YScGe [#139] / PBEsol / formation energy: -0.8 eV atom⁻¹
SnSi4C5 [#156] / PET-OMAD-S (machine-learned potential) / bulk elastic modulus: 191 GPa
Pt2Mo-type VNi2 [Immm], -3% uniaxial strain along [010] / MEAM (force field) (remark: doubtful: it relaxed to a cell whose proportions differ from the given one's by over 8%) / E_strain: 14.60 meV/atom / uniaxial stress (tension positive): -11.41 GPa
BiSb3Te6, freestanding sheet / RPBE+D3 / ionisation energy: 4.8 eV
18H-silicon carbide [#156], +1% biaxial strain in the (11-20) plane / PBEsol / a-axis length: 3.101 Å / length of lattice vector c: 45.81 Å / volumetric mass density: 3.163 g/cc / nearest-neighbor distance averaged over all atoms: 1.892 Å / shortest bond length from Si to its first coordination sphere: 1.891 Å / maximum distance from Si to its first-shell neighbors: 1.911 Å; vs measured: unstrained SiC (19H, P3m1): a = 3.079, c = 47.85 Å; unstrained SiC (4H, P63mc): density = 3.2 g/cm³
CoPd2Ni3 [#5], -3% uniaxial strain along [001] / PBEsol / DOS within ~0.2 eV of EF: 1.386 states/eV per atom / DOS spin polarization near EF: -77.39 % / maximum site-projected spin moment: 1.908 μB / E_strain: 6.363 meV/atom / uniaxial stress (tension positive): -5.479 GPa
sphalerite zinc telluride, at 3 GPa / r²SCAN / volume per atom: 27 Å³ per atom; vs measured: ZnTe (F-43m) at ambient pressure: volume = 28.08 Å³/atom (diffraction)
Sc3Y2Al3N8 [Cm], -2.4% biaxial strain in the (010) plane / r²SCAN / volume per atom: 11 Å³ per atom
Au5AgSn6 [P-3m1] / SevenNet-0 (machine-learned potential) / formation energy: -0.2 eV atom⁻¹
MoReSe4 [P-6m2] / r²SCAN+rVV10 / DOS within ~0.2 eV of EF: 0.602 states/eV per atom
ScBa2TaO6 [#38], on the lattice of ScPb2TaO6 / PBEsol (remark: doubtful) / hole eff. mass (directional harmonic avg.): 0.777 m_e
LiAlCl4 [P-42c] / PET-OMat-S (machine-learned potential) / volume per atom: 29 Å³ per atom; vs measured: LiAlCl4 (P21/c): volume = 24.63 Å³/atom (diffraction)